HSEsol predicts that Ti2Pd3 [C2/m] has a volume of 15 Å³/atom. As measured, Ti2Pd3 (Cmcm) has a volume of 15.33 Å³/atom (diffraction). PET-MAD-S 1.6+D3(BJ) (machine-learned potential) predicts that HfZrS2Se2 [#8] has a volume of 24 Å³/atom. MACE-MPA-0 (machine-learned potential) gives HfIr7 [Fm-3m] a volume of 15 Å³/atom. BEEF-vdW predicts that YPdCdGe2 [#119] has a volume of 20 Å³/atom. r2SCAN meta-GGA gives CaGa2Si2 [#164] a volume of 21 Å³/atom. r2SCAN+rVV10 gives TiV2Mo [Fm-3m] a volume of 15 Å³/atom. PET-OMat-S (machine-learned potential) predicts that Sc4PAs3 [Cmmm] (+1.5% uniaxial strain along [010]) has a volume of 20 Å³/atom. DFT (PBEsol) gives CuNbAl2 [#123] a volume of 15 Å³/atom.